First-principles data

[r2SCAN+rVV10] In6SnS8 (Fm-3m): calculated band gap = 0.00 eV
[HSE06 with spin-orbit coupling where it matters, at 300 K] LaBi2Te4I (P3m1), carriers: electrons: density-of-states mass of the electrons in HSE06 = 0.40 mₑ
[r²SCAN] SrZnBiH (100) surface (P4/nmm): surface energy = 0.52 J/m2
[r2SCAN+rVV10, harmonic] CoSn3F3 (Im-3), element: Sn: root-mean-square displacement of Sn along one axis at 298 K by r2SCAN = 0.084 Å
[phonons at Γ and the response to a field (r2SCAN+rVV10)] TmTh2Pt2AgSn3 (P3m1), temperature: 300, carriers: holes, doping: 19: static permittivity, as AMSET was given it = 24.6, polar phonon's effective energy = 16 meV
[GGA-PBEsol] TlInS2-II: calculated band gap = 0.38 eV; vs experimental value: TlInS2 (C2/c): band gap 2.2 eV (indirect)
[HSE06, on the structure from r2SCAN+rVV10, of the electrons alone, at long wavelengths] YInTe2 (R-3m): birefringence in HSE06 = 0.241, refractive index in HSE06 = 3.160
[DFT-LDA] Sc4TiO8 (Amm2): net moment = 0.00 μB/atom
[r2SCAN+rVV10] LaInBiAs (P21/m), (001) surface (remark: perhaps lowered by a distortion): surface energy = 0.82 J/m2
[HSE] Ca2Ga2O5 (Pbcm): volume = 12.1 Å³/atom
[r2SCAN+U] Zr2WO6 (P42/nmc): bulk modulus = 221 GPa
[r2SCANh] BaAu2SiTe4 (I222): energy of formation = -0.66 eV/atom
[r²SCAN] Co6NiCuB4 (103) surface (Pm): surface energy = 2.74 J/m2
[r²SCAN] TiZn2In (P4/mmm): volume = 16.5 Å³/atom
[r2SCAN+U] PtVO4 (P-421m): bulk modulus = 262 GPa
[r2SCAN, from the optical spectrum] K3PtAu3 (Cmcm): plasma energy of the free electrons = 2.86 eV
[r2SCAN+rVV10] AgCuHgZnI6 (C2): calculated band gap = 1.27 eV
[r2SCAN+U] TlTiVO5 (Pna21): energy of formation = -2.48 eV/atom
[r²SCAN] Y2O2Te (P-3m1) (remark: without LO-TO splitting): top optical phonon = 455 cm-1
[perturbation theory (r2SCAN)] AgCu2VSe4 (P-42m), temperature: 600, bands: hse06, carriers: holes, doping: 19: electronic permittivity, as AMSET was given it = 7.1
[r²SCAN] La3S4 (I-43d): volume = 24.0 Å³/atom; vs experimental value: volume 23.76 Å³/atom (diffraction)
[HSE06+D3] CuBeAuSnTe4 (I-4): volume = 26.8 Å³/atom
[Boltzmann equation in PET-MAD, on a structure that the potential relaxed and DFT didn't] LiZnGaSb2 (P-4m2), temperature: 300: mean lattice thermal conductivity at 300 K by the Boltzmann equation in a learned potential = 5.20 W/(m K), lattice thermal conductivity in its best direction at 300 K by the Boltzmann equation in a learned potential = 5.30 W/(m K), lattice thermal conductivity in its worst direction at 300 K by the Boltzmann equation in a learned potential = 4.99 W/(m K), ratio of the best direction's lattice thermal conductivity to the worst's at 300 K by the Boltzmann equation in a learned potential = 1.06, mean lattice thermal conductivity with one isotope of each element at 300 K by the Boltzmann equation in a learned potential = 5.25 W/(m K), mean width of the phonons, as a share of their frequency, at 300 K by the Boltzmann equation in a learned potential = 2.43 %
[HSE] TlCuPSe3 (P21/c): calculated band gap = 2.02 eV
[r2SCAN+D4, for the best-conducting or the mean polarisation] Sb5Te4 (P-3m1) (remark: above a zero of ε1 at 0.94 eV that is too damped to count): energy of the lowest plasmon for the best-conducting or the mean polarisation = 16.45 eV
[r²SCAN] Zr2TaBeB5 (P3m1): phonon-limited resistivity at 300 K along the best direction in r2SCAN = 7.68 μΩ cm, ratio of the highest to the lowest resistivity by direction in r2SCAN = 1.48, phonon-limited resistivity at 77 K by Ziman's formula in r2SCAN = 0.56 μΩ cm, rise of the phonon-limited resistivity with temperature at 300 K in r2SCAN = 0.507 % per K, Drude lifetime of the electrons at 300 K in r2SCAN = 43.9 fs, plasma energy in r2SCAN = 3.60 eV
[r²SCAN] Rb3Ag (P21/m), wavelength: 633, thickness: 10: contrast of the reflectance between polarisations at 633 nm = 34 points
[Boltzmann equation in the hybrid HSE06] Cu2CdPtO4 (Cmmm), temperature: 300: mean width of the phonons, as a share of their frequency, in HSE06 at 300 K = 1.0 %, share of the lattice thermal conductivity that is tunnelling between modes at 300 K by the Boltzmann equation in HSE06 = 0.81 %
[r²SCAN] RbAlSi7P2 (P21/m), temperature: 300: lattice thermal conductivity in its best direction at 300 K by the Boltzmann equation in r2SCAN = 17.26 W/(m K), mean lattice thermal conductivity with one isotope of each element at 300 K by the Boltzmann equation in r2SCAN = 11.76 W/(m K), share of the heat-carrying phonons' scattering that is by four-phonon collisions at 300 K by the Boltzmann equation in r2SCAN = 6.7 %, free path beyond which half of the heat is carried at 300 K by the Boltzmann equation in r2SCAN = 26.1 nm, lattice thermal conductivity along a at 300 K by the Boltzmann equation in r2SCAN = 14.45 W/(m K), lattice thermal conductivity along b at 300 K by the Boltzmann equation in r2SCAN = 17.26 W/(m K)
[r²SCAN] Sc2ZnB6 (Pmma): calculated band gap = 0.00 eV
[r²SCAN] Sr3ZnSi2O8 (C2/c): shear modulus = 51 GPa, Young's modulus = 134 GPa
[Boltzmann equation in the hybrid HSE06, with Pt's mass set to 72.6] CuPtF6 (P-1), temperature: 300, mass of: Pt, mass: 72.6 (remark: without scattering by spins): lattice thermal conductivity along b at 300 K by the Boltzmann equation in HSE06, with one element's mass changed = 2.97 W/(m K), lattice thermal conductivity along c at 300 K by the Boltzmann equation in HSE06, with one element's mass changed = 3.93 W/(m K)